Calculated properties

CdI2-type tin(IV) selenide by r2SCAN+rVV10 => net spin moment 0.00 μB per atom
LiMnCrO4 in Imma by DFT-r2SCAN => net spin moment 0.00 μB per atom
monoclinic Co4I3Br3Cl2 in P2 by r2SCAN+U+rVV10 => enthalpy of formation -0.57 eV/atom
RbKAu2Te2 in Amm2 by r2SCAN+rVV10 => cell volume per atom 35.5 Å³ per atom
tetragonal Ta3Co2Ni4Ga3 in I4/mmm by DFT-r2SCAN => ρ 11.75 g cm⁻³, cohesive energy Ec 5.40 eV/atom, DOS at EF 0.26 per eV per atom
orthorhombic BaMgS2 in Cmcm by G₀W₀@r2SCAN, before the exciton => calculated G0W0 band gap without excitonic effects 4.07 eV
UPdAs in P63/mmc by DFT-r2SCAN => enthalpy of formation -0.91 eV/atom
hexagonal SrB2O3F2 in P63cm by DFT-HSE06 => enthalpy of formation -3.07 eV/atom
monoclinic KBaRuO4 in C2/m, double counting: following, kelvin: 600 by PBEsol+DMFT at 600 K => magnetic-ion contribution to the states at the poorer edge of the DMFT gap (0 if there is no gap or a wide band sets it) 0.0 %
monoclinic Ba2CuTeO6 in C2/m by DFT-r2SCAN => cell volume per atom 14.2 Å³ per atom; vs experimental value: Ba2CuTeO6 (I4/m): volume 13.50 Å³/atom (diffraction)
2H-tungsten telluride by DFT-HSE06 => calculated direct gap Eg^dir 1.48 eV
hexagonal Li2Pd in P6/mmm by DFT-PBE => enthalpy of formation -0.38 eV/atom
monoclinic TiSb2S5 in P2 by DFT-HSE06 => calculated bandgap energy 1.84 eV
monoclinic lithium magnesium borate in Cm by DFT-r2SCAN => ρ 2.65 g cm⁻³, cohesive energy Ec 5.65 eV/atom
monoclinic Mn2F5 in C2/m by r2SCAN+U => max. atomic moment 4.13 μ_B, magnetization 0.00 T, E(lowest non-FM order) − E(FM) -3.2 meV per magnetic atom
Si2O3ClF in Pmn21 by r2SCAN+rVV10 => cell volume per atom 15.1 Å³ per atom
orthorhombic KMnHO in I212121 by DFT-HSE06 => calculated bandgap energy 3.47 eV
Co4Pt3Sn in P-4m2, double counting: fixed, kelvin: 600 by PBEsol+DMFT at 600 K with a fixed double counting => magnetic-ion contribution to the states at the poorer edge of the DMFT gap (0 if there is no gap or a wide band sets it) 0.0 %, DMFT lasting moment m averaged over the Co sites 1.3 μ_B
U3Ir2Si4 in P-62m by DFT-r2SCAN => calculated bandgap energy 0.00 eV
monoclinic Sr2BN2I in P21/m by DFT-r2SCAN => enthalpy of formation -1.49 eV/atom
tetragonal antiperovskite lithium hydroxychloride by r2SCAN+rVV10 => cell volume per atom 11.2 Å³ per atom
KNaFeO3 in C2/c by r2SCAN+U => enthalpy of formation -1.65 eV/atom
P2OSF4 in P21/m by r2SCAN+rVV10 => cell volume per atom 16.5 Å³ per atom
Ta4Os7Si6 in Im-3m by DFT-PBE => ρ 14.63 g cm⁻³, signed distance to the hull of all other phases (positive above) 114 meV/atom, cohesive energy Ec 7.35 eV/atom, DOS at EF 0.48 per eV per atom
B20 CoGe in P213 by DFT-r2SCAN => cell volume per atom 12.0 Å³ per atom
tetragonal mercury oxide in P4122 by r2SCAN+D4 => calculated direct gap Eg^dir 1.47 eV
rhombohedral K3Cu3P2 in R-3m by DFT-r2SCAN => ρ 3.32 g cm⁻³, signed distance to the hull of all other phases (positive above) -48 meV/atom, cohesive energy Ec 3.04 eV/atom
rhombohedral Na2FeRhO4 in R-3m by r2SCAN+U => calculated direct gap Eg^dir 1.08 eV
monoclinic Er2CoGe2 in C2/m by DFT-r2SCAN (remark: 4f levels left out) => calculated bandgap energy 0.00 eV
orthorhombic RbCu2I3 in Cmcm by DFT-r2SCAN => modulus of rigidity (G) 7 GPa, modulus of elasticity 18 GPa
cubic Mn3Rh4As in Im-3m, double counting: fixed, kelvin: 600 by PBEsol+DMFT at 600 K with a fixed double counting, paramagnetic => paramagnetic DMFT band gap 0.0 eV, maximum single-axis long-lived local moment of the paramagnetic phase from DMFT 3.9 μ_B, max. local √⟨m_z²⟩ (DMFT) 4.04 μ_B
tetragonal AgCaF4 in I4/mcm by DFT-r2SCAN => max. atomic moment 0.58 μ_B, magnetization 0.00 T, E(lowest non-FM order) − E(FM) -4 meV per magnetic atom